MgHf2O5 (Cmcm); HSE; lattice thermal conductivity along a at 300 K by the Boltzmann equation in HSE06: 12.18 W/(m K); lattice thermal conductivity along b at 300 K by the Boltzmann equation in HSE06: 8.86 W/(m K); lattice thermal conductivity along c at 300 K by the Boltzmann equation in HSE06: 11.36 W/(m K); free path beyond which half of the heat is carried at 300 K by the Boltzmann equation in HSE06: 101.5 nm; mean lattice thermal conductivity with one isotope of each element at 300 K by the Boltzmann equation in HSE06: 10.83 W/(m K); share of the heat-carrying phonons' scattering that is by four-phonon collisions at 300 K by the Boltzmann equation in HSE06: 6.9 %
C15 CaPd2 (331); r²SCAN; work function: 3.25 eV
ordered Mg0.5Zn0.5Se0.5S0.5 (11-20) (P3m1); r²SCAN; surface energy: 0.51 J/m2
Y3GeTe2 (105) (Immm); r²SCAN+rVV10; surface energy: 0.78 J/m2
delafossite YCuO2 (R-3m); r²SCAN; theoretical band gap: 2.92 eV [observed: YCuO2 (phase not stated): optical gap 3.5 eV]
TeS2 (R-3m); HSE06, with r²SCAN's spin-orbit correction; theoretical band gap in the photodiode: 0.82 eV
Li2PtGa (F-43m); r²SCAN; volume: 13.6 Å³/atom [observed: volume 13.97 Å³/atom (diffraction)]
BaLa2O4 (Cmce); HSE; theoretical least direct gap: 3.95 eV; density: 5.33 g/cm³; energy above competing phases: 203 meV/atom